When CrN (space group I4/mmm) is calculated with r2SCAN, the volume is 9.0 Å³ per atom. When CrN (Fm-3m) is measured, the volume is 8.92 Å³/atom (diffraction).

We ran TM on Os3Al (space group Fm-3m) and found that its volume is 13.9 Å³ per atom.

We ran HSE06+D3 on GeF4 (space group I-43m) (at 2 GPa) and found that its volume is 14.1 Å³ per atom. Experimentally, GeF4 (I-43m) at ambient pressure has a volume of 16.50 Å³/atom (diffraction).

We ran HSE06+D3(BJ) on CdPbBr2I2 (space group C2/m) and found that its volume is 34.2 Å³ per atom.

When half-Heusler IrHfAs is calculated with PBEsol, the volume is 18.7 Å³ per atom.

When Bi4S4I3Cl (space group P3m1) is calculated with HSE06+D3(BJ), the volume is 30.2 Å³ per atom.

When Mg2HgS2Se (space group R3m) is calculated with optB88-vdW, the volume is 25.2 Å³ per atom.

We ran HSE12 on Ru2CuAl3 (space group P4/mmm) and found that its volume is 13.1 Å³ per atom.

We ran MACE-MPA-0 (machine-learned potential) on Ga3InNAs3 (space group Pm) and found that its volume is 21.5 Å³ per atom.

We ran PET-MAD-S 1.6 (machine-learned potential) on Ba2ZrPbO6 (space group Fm-3m) (-1% uniaxial strain along [111]) and found that its volume is 15.3 Å³ per atom.

When ZnTe (space group F-43m) is calculated with LDA, the volume is 27.3 Å³ per atom. In the lab, it shows a volume of 28.22 Å³/atom (diffraction).

We ran PBEsol on Mg3AlGaS6 (space group R3m) and found that its volume is 20.7 Å³ per atom.

We ran SCAN+rVV10 on SnSiS2Se2 (space group C2) and found that its volume is 26.3 Å³ per atom.

We ran PBEsol on WRu2VC4 (space group Pmm2) and found that its volume is 9.5 Å³ per atom.

We ran PET-OMAD-S (machine-learned potential) on half-Heusler PtYSb and found that its volume is 23.2 Å³ per atom. Experimentally, it has a volume of 23.05 Å³/atom (diffraction).

When Mg6TiO8 (space group Fm-3m) (+1.5% uniaxial strain along [001]) is calculated with MS1, the volume is 10.1 Å³ per atom.

We ran PBEsol on MgHfZrIn (space group P2/m) and found that its volume is 20.9 Å³ per atom.

We ran PET-OMat-S (machine-learned potential) on Al4Ni5Ta (space group P4/mmm) and found that its volume is 12.5 Å³ per atom.

When GaGeSb (space group P-3m1) is calculated with r2SCAN, the volume is 27.0 Å³ per atom.

When CdSr2O3 (space group Imm2) (+0.8% biaxial strain in the (001) plane) is calculated with PBEsol, the volume is 15.7 Å³ per atom.

We ran PBEsol on Ti2ZrBa3O9 (space group P-3m1) and found that its volume is 13.2 Å³ per atom.

We ran PBEsol on BaPtGa3 (space group I4mm) and found that its volume is 21.3 Å³ per atom.

When LiAlSe2 (space group I-42d) is calculated with PBEsol, the volume is 22.9 Å³ per atom.

When TaTiGe (space group I4/mmm) is calculated with r2SCAN+rVV10, the volume is 16.9 Å³ per atom.

We ran PBEsol on GaTi2C (space group R3m) and found that its volume is 13.4 Å³ per atom.

When BaAg2Sn3 (space group P6/mmm) is calculated with r2SCAN, the volume is 27.1 Å³ per atom.

We ran GAM on ordered Ge0.5Si2.5N4 (space group F-43m) (+1.6% uniaxial strain along [111]) and found that its volume is 8.7 Å³ per atom.

When CsKZrF6 (space group P312) is calculated with PET-MAD-S 1.6 (machine-learned potential), the volume is 23.1 Å³ per atom.

We ran PET-OMAD-S (machine-learned potential) on Lu2B3C (space group Imm2) and found that its volume is 10.3 Å³ per atom.

We ran PET-OMat-S (machine-learned potential) on FeCa2O3 (space group Immm) and found that its volume is 13.3 Å³ per atom.

We ran optB86b-vdW on BiMgCa (space group I4/mmm) and found that its volume is 27.8 Å³ per atom.

When ordered Ba0.25Sr0.75O (space group Pm-3m) (at 8 GPa) is calculated with rigid-ion Morse (force field), the volume is 16.5 Å³ per atom.